First-principles data

Compound	Space group	Case	Method	Remark	Result	observed
LaZrTe3	C2/m	(110) surface, 7.8 Å film	r2SCAN	-	electron affinity 4.5 eV	-
tetragonal Ti4GeSi	P4/mcc	(101) face, t_film = 3.9 Å	HSE06	-	work function 3.8 eV	-
fluorite-type platinum dialuminide	-	Cd at the Al position, 1 out of 16	r2SCAN	-	substitution energy 1.4 eV	-
trigonal InGaP2	P3m1	(11-20) face, t_film = 4.0 Å	PBEsol	-	computed smallest direct gap 1.909 eV	bulk Ga0.5In0.5P (alloy, F-43m): band gap = 1.9 eV (298 K, direct, random alloy (disordered Ga/In))
Co5Pt4	-	(110)-oriented film, ~11 Å thick ({100} of the parent cubic lattice)	PBEsol+DMFT	-	largest lasting moment of a d shell in the paramagnet 1.538 μB; largest instantaneous moment of a d shell 1.883 μB; mass enhancement of the quasiparticles 3.177	-
FrAgS	Cmcm	(100) surface, 10.7 Å film	r2SCAN+SOC	-	electron affinity 2.2 eV	-
monoclinic Pd8InAl2	C2/m	(100) face, t_film = 19.3 Å	r2SCAN+D3(BJ)	doubtful: it includes the strain energy of another functional's geometry	surface energy 2.2 J/m²	-
monoclinic Ga6PAs5	C2	(100) face, t_film = 6.0 Å	PBEsol	-	surface energy 0.7 J/m²	-
orthorhombic TaMoRuPt	Pmmm	-	r2SCAN+SOC	-	density of states within about 0.4 eV of the Fermi level 0.711 states/eV per atom	-
beta′-lithium nickel phosphate	-	Sb at the P position, 1 out of 6	HSE06	-	computed widest gap near the Fermi level 4.465 eV; computed gap between filled and empty levels 4.465 eV; net spin moment of the cell 12 μB; largest spin moment on one atom 1.762 μB	undoped LiNiPO4 (Pnma): optical gap = 5.1 eV (powder, main absorption edge in diffuse reflectance)
Ag2SbTe2Se	Cmc21	(110) surface, 12.4 Å film	LDA	-	density of states within about 0.2 eV of the Fermi level 0.483 states/eV per atom	-
hexagonal Na2AuSn3	P63/mmc	neutral Au-on-Na antisite (6-fold site), 24-atom supercell, referenced to the pure elements	r2SCAN	-	formation energy 1.5 eV	-
monoclinic Sc2VC2	C2/c	(010) face, t_film = 9.7 Å	r2SCAN	-	work function 3.0 eV	-
cubic Hf3SiO8	P-43m	neutral missing O atom (4-fold site), simulation box of 48 atoms	HSE06	-	computed widest gap near the Fermi level 3.597 eV; computed gap between filled and empty levels 3.597 eV	-
orthorhombic TiNb3Ga2	Cmmm	(010) face, t_film = 13.0 Å	r2SCAN	-	density of states within about 0.2 eV of the Fermi level 0.928 states/eV per atom	-
tetragonal AgIn8	I4/mmm	-	PBEsol	-	bulk modulus 48 GPa	-
orthorhombic Y2Pt	Pnma	(001) face, t_film = 4.4 Å	HSE06	-	density of states within about 0.4 eV of the Fermi level 0.588 states/eV per atom	-
hexagonal YGaO3	P63cm	Hf at the Ga position, 1 out of 6	PBEsol	-	computed widest gap near the Fermi level 2.939 eV; computed gap between filled and empty levels 0.000 eV	-
monoclinic TaZn2Al5	C2/m	Hf at the Ta position, 1 out of 4	r2SCAN+D3(BJ)	doubtful: it includes the strain energy of another functional's geometry	substitution energy -0.5 eV	-
perovskite YTiO3	Pnma	Cl at the O position (5-fold site), 1 out of 24	r2SCAN+D3(BJ)-ATM	-	net spin moment of the cell 9 μB; largest spin moment on one atom 0.858 μB	-
orthorhombic VNi	Pnma	Au at the Ni position (11-fold site), 1 out of 16	HSE06	-	substitution energy 0.9 eV	-
triclinic Ga5Al2As5Sb2	P1	Hg at the Ga position (site 1 of 5), 1 out of 10	r2SCAN	doubtful	substitution energy 1.5 eV	-
cubic Ba2HfNbO6	Fm-3m	-	r2SCAN	-	density of states within about 0.4 eV of the Fermi level 0.249 states/eV per atom; shear modulus (Hill average) 99.04 GPa; Young's modulus (Hill average) 251.2 GPa; elastic constant C11 342.4 GPa; elastic constant C12 99.37 GPa; elastic constant C44 86.36 GPa	-
trigonal Hf5TaC4N2	P-3m1	Zr at the Hf position (site 3 of 3), 1 out of 15	HSE06	-	substitution energy 0.0 eV	-